{"compound": "Al6C3N2", "space_group": "R-3m", "system": "Mo_Al center (next to 3 C), substituted fraction x = 1/18", "method": "r²SCAN", "lattice parameter along the a axis [Å]": 3.276, "c lattice constant [Å]": 39.95, "average distance from the dopant site to its 3 nearest neighbors [Å]": 1.994, "relative change in mean atomic volume [%]": 0.662}
{"compound": "C54 TiSi2", "space_group": "Fddd", "system": "Mg substituting for Ti, 12.5% Mg", "method": "r²SCAN", "lattice parameter along the a axis [Å]": 4.782, "lattice constant b [Å]": 8.290, "c lattice constant [Å]": 8.608, "average distance from the dopant site to its 10 nearest neighbors [Å]": 2.782, "relative change in mean atomic volume [%]": 1.863}
{"compound": "Ba2SnTe3", "space_group": "P-1", "system": "P_Te center (5-fold site), substituted fraction x = 1/18", "method": "r²SCAN", "remark": "doubtful: the cells may differ in a second way, such as a distortion that only some of them made, so their differences needn't come from the stated change", "lattice parameter along the a axis [Å]": 6.987, "lattice constant b [Å]": 8.536, "c lattice constant [Å]": 9.732, "relative change in mean atomic volume [%]": 0.801}
{"compound": "Fe2Si", "space_group": "P-3m1", "system": "Sb substituting for Si, 16.7% Sb", "method": "r²SCAN", "lattice parameter along the a axis [Å]": 4.049, "c lattice constant [Å]": 4.979, "average distance from the dopant site to its 8 nearest neighbors [Å]": 2.589, "relative change in mean atomic volume [%]": 11.10}
{"compound": "Ba3Cu2Si4", "space_group": "C2/m", "method": "r²SCAN", "lattice parameter along the a axis [Å]": 12.48, "lattice constant b [Å]": 4.110, "c lattice constant [Å]": 8.872}
{"compound": "HfTa2C2", "space_group": "Immm", "method": "r²SCAN", "lattice parameter along the a axis [Å]": 3.212, "lattice constant b [Å]": 4.336, "c lattice constant [Å]": 9.825}
{"compound": "InNbO4", "space_group": "P2/c", "system": "Sb substituting for In, 1 in 4", "method": "r²SCAN", "lattice parameter along the a axis [Å]": 4.928, "lattice constant b [Å]": 5.773, "c lattice constant [Å]": 5.198, "average distance from the dopant site to its 6 nearest neighbors [Å]": 2.240, "relative change in mean atomic volume [%]": 1.852}
{"compound": "K3H2F", "space_group": "Immm", "method": "HSE06", "lattice parameter along the a axis [Å]": 3.922, "lattice constant b [Å]": 5.544, "c lattice constant [Å]": 11.80, "calculated density [g/cm3]": 1.790, "average nearest-neighbor distance [Å]": 2.744, "minimum atomic pair distance r_min [Å]": 2.715}
{"compound": "HfZr2SnSe8", "space_group": "P-3m1", "system": "vanadium at the Sn position, substituted fraction x = 1/4", "method": "r²SCAN+D3(BJ)", "lattice parameter along the a axis [Å]": 3.779, "c lattice constant [Å]": 24.51, "average distance from the dopant site to its 6 nearest neighbors [Å]": 2.560, "relative change in mean atomic volume [%]": -1.581}
{"compound": "VIr3", "space_group": "Pm-3m", "measured": "a = 3.81 Å (diffraction)", "method": "r²SCAN", "lattice parameter along the a axis [Å]": 3.809, "calculated density [g/cm3]": 18.85, "average nearest-neighbor distance [Å]": 2.694, "minimum atomic pair distance r_min [Å]": 2.694}
{"compound": "Zr5NbC5", "space_group": "C2/m", "system": "Mo_Zr center (site 1 of 3), substituted fraction x = 1/15", "method": "r²SCAN", "lattice parameter along the a axis [Å]": 10.34, "lattice constant b [Å]": 4.666, "c lattice constant [Å]": 6.547, "average distance from the dopant site to its 4 nearest neighbors [Å]": 2.252, "relative change in mean atomic volume [%]": -1.591}
{"compound": "magnesium selenate", "space_group": "I-4", "method": "PBEsol", "lattice parameter along the a axis [Å]": 5.391, "c lattice constant [Å]": 7.696, "calculated density [g/cm3]": 2.484, "average nearest-neighbor distance [Å]": 1.700, "minimum atomic pair distance r_min [Å]": 1.649}
{"compound": "Mo3ReS6Te2", "space_group": "Pmm2", "system": "Cl_S center (site 2 of 3), 8.33% Cl doping", "method": "r²SCAN+D3(BJ)", "lattice parameter along the a axis [Å]": 3.217, "lattice constant b [Å]": 12.94, "c lattice constant [Å]": 5.703, "average distance from the dopant site to its 3 nearest neighbors [Å]": 2.534, "relative change in mean atomic volume [%]": 0.666}
{"compound": "HgGa2S2Se2", "space_group": "P1", "system": "Al_Hg center, substituted fraction x = 1/5", "method": "r²SCAN", "lattice parameter along the a axis [Å]": 5.669, "lattice constant b [Å]": 5.705, "c lattice constant [Å]": 6.596, "average distance from the dopant site to its 4 nearest neighbors [Å]": 2.371, "relative change in mean atomic volume [%]": -0.184}
{"compound": "TaAuAl", "space_group": "P4/nmm", "method": "r²SCAN", "lattice parameter along the a axis [Å]": 3.413, "c lattice constant [Å]": 8.788, "calculated density [g/cm3]": 13.13, "average nearest-neighbor distance [Å]": 2.710, "minimum atomic pair distance r_min [Å]": 2.704}
{"compound": "cotunnite HfO2", "space_group": "Pnma", "method": "PBEsol", "lattice parameter along the a axis [Å]": 5.527, "lattice constant b [Å]": 3.294, "c lattice constant [Å]": 6.453}
{"compound": "RuNi6Zn", "space_group": "P4/mmm", "method": "r²SCAN", "lattice parameter along the a axis [Å]": 3.542, "c lattice constant [Å]": 7.071}
{"compound": "aluminium niobate", "space_group": "I41md", "system": "Ge_Al center, substituted fraction x = 1/6", "method": "r²SCAN", "lattice parameter along the a axis [Å]": 6.454, "c lattice constant [Å]": 5.968, "average distance from the dopant site to its 6 nearest neighbors [Å]": 1.915, "relative change in mean atomic volume [%]": 0.434}
{"compound": "Ta3Nb4N7", "space_group": "P3m1", "system": "Bi_Nb center (site 2 of 4), 6.25% Bi doping", "method": "r²SCAN", "lattice parameter along the a axis [Å]": 2.956, "c lattice constant [Å]": 20.30, "average distance from the dopant site to its 6 nearest neighbors [Å]": 2.418, "relative change in mean atomic volume [%]": 1.423}
{"compound": "PtSSe", "space_group": "Pm", "method": "HSE06+D3", "lattice parameter along the a axis [Å]": 5.223, "lattice constant b [Å]": 3.617, "c lattice constant [Å]": 12.54, "calculated density [g/cm3]": 8.582, "average nearest-neighbor distance [Å]": 2.411, "β (conventional cell) [°]": 90.15}
{"compound": "Na2CrF4", "space_group": "P21/c", "measured": "a = 3.348 Å (single crystal, single-crystal X-ray diffraction, on the paper's own axes)", "method": "HSE06", "lattice parameter along the a axis [Å]": 3.383, "lattice constant b [Å]": 9.515, "c lattice constant [Å]": 5.681, "calculated density [g/cm3]": 3.165, "average nearest-neighbor distance [Å]": 2.068, "β (conventional cell) [°]": 93.61}
{"compound": "Y2Ru3CoSi4", "space_group": "P-4m2", "method": "r²SCAN", "lattice parameter along the a axis [Å]": 4.081, "c lattice constant [Å]": 9.644}
{"compound": "PbSnS2", "space_group": "P3m1", "system": "Sb_Pb center, substituted fraction x = 1/9", "method": "r²SCAN+rVV10", "lattice parameter along the a axis [Å]": 3.967, "c lattice constant [Å]": 7.863, "average distance from the dopant site to its 3 nearest neighbors [Å]": 2.501, "relative change in mean atomic volume [%]": -0.072}
{"compound": "Ce2Si7", "space_group": "Cmmm", "system": "In_Si center (4-fold site), substituted fraction x = 1/28", "method": "r²SCAN", "lattice parameter along the a axis [Å]": 7.118, "lattice constant b [Å]": 9.945, "c lattice constant [Å]": 4.472, "average distance from the dopant site to its 4 nearest neighbors [Å]": 2.710, "relative change in mean atomic volume [%]": 1.912}
{"compound": "PtAg8", "space_group": "I4/mmm", "method": "r²SCAN", "lattice parameter along the a axis [Å]": 8.648, "c lattice constant [Å]": 4.084}
{"compound": "WAl5", "space_group": "P6322", "system": "Na_W center, substituted fraction x = 1/8", "method": "r²SCAN", "lattice parameter along the a axis [Å]": 4.888, "c lattice constant [Å]": 8.918, "average distance from the dopant site to its 12 nearest neighbors [Å]": 2.867, "relative change in mean atomic volume [%]": 1.761}
{"compound": "Hg3ZnS2Se2", "space_group": "Cmm2", "system": "Bi_Zn center, substituted fraction x = 1/4", "method": "r²SCAN", "lattice parameter along the a axis [Å]": 8.504, "lattice constant b [Å]": 8.482, "c lattice constant [Å]": 5.977, "average distance from the dopant site to its 4 nearest neighbors [Å]": 2.776, "relative change in mean atomic volume [%]": 4.028}
{"compound": "ordered GeS0.5Se0.5", "space_group": "Pmn21", "method": "r²SCAN+rVV10", "lattice parameter along the a axis [Å]": 3.706, "lattice constant b [Å]": 10.73, "c lattice constant [Å]": 4.485}
{"compound": "ZnPbTi4N2", "space_group": "P-6m2", "method": "r²SCAN+rVV10", "lattice parameter along the a axis [Å]": 3.086, "c lattice constant [Å]": 13.47}
{"compound": "CrMn2Ga", "space_group": "P4/mmm", "method": "r²SCAN", "remark": "doubtful", "lattice parameter along the a axis [Å]": 3.131, "c lattice constant [Å]": 5.926, "calculated density [g/cm3]": 6.619, "average nearest-neighbor distance [Å]": 2.656, "minimum atomic pair distance r_min [Å]": 2.648}
{"compound": "Au3Ag12Cu", "space_group": "P4/mmm", "system": "Pb_Ag center (site 1 of 5), substituted fraction x = 1/24", "method": "r²SCAN", "remark": "doubtful: the k-mesh, or the interpolation on it, may be too coarse", "lattice parameter along the a axis [Å]": 4.076, "c lattice constant [Å]": 16.65}
{"compound": "Zr2Ti3V3N4", "space_group": "Pm", "system": "C_N center (next to 2 Ti and 4 V), substituted fraction x = 1/8", "method": "r²SCAN", "lattice parameter along the a axis [Å]": 5.041, "lattice constant b [Å]": 3.038, "c lattice constant [Å]": 9.858, "average distance from the dopant site to its 6 nearest neighbors [Å]": 2.066, "relative change in mean atomic volume [%]": 0.955}